DFT results

NiCuIn (F-43m) was studied in TM, where its V/N equals 16.0 Å³ per atom.

Within LDA, AlScPAs (Cm) is found to have a V/N of 23.4 Å³ per atom.

AlTeAt (P-1) was studied in LDA, where its V/N equals 35.5 Å³ per atom.

In the lab, MgSO4 (Pnma) shows a volume of 11.35 Å³/atom (293 K, diffraction). Within PET-OMat-S (machine-learned potential), magnesium sulfate (MgSO4) (I-4) is found to have a V/N of 17.8 Å³ per atom.

As measured, unstrained PtS2 (P-3m1) has a volume of 18.26 Å³/atom (diffraction). 1T-PtS2 (P-3m1) (-3% biaxial strain in the (10-10) plane) was studied in SevenNet-l3i5+D3(BJ) (machine-learned potential), where its V/N equals 17.0 Å³ per atom.

Within r²SCAN, Tl2K2SeS3 (Fmm2) is found to have a V/N of 27.3 Å³ per atom.

As measured, unstrained RbCO3 (P21/c) has a volume of 15.37 Å³/atom (diffraction). Within r²SCAN+SOC, RbCO3 (R-3c) ((11-20) in-plane biaxial strain of -1.2%) is found to have a V/N of 19.9 Å³ per atom.

Within PET-OMAD-S (machine-learned potential), CsBr3 (P-1) is found to have a V/N of 44.8 Å³ per atom.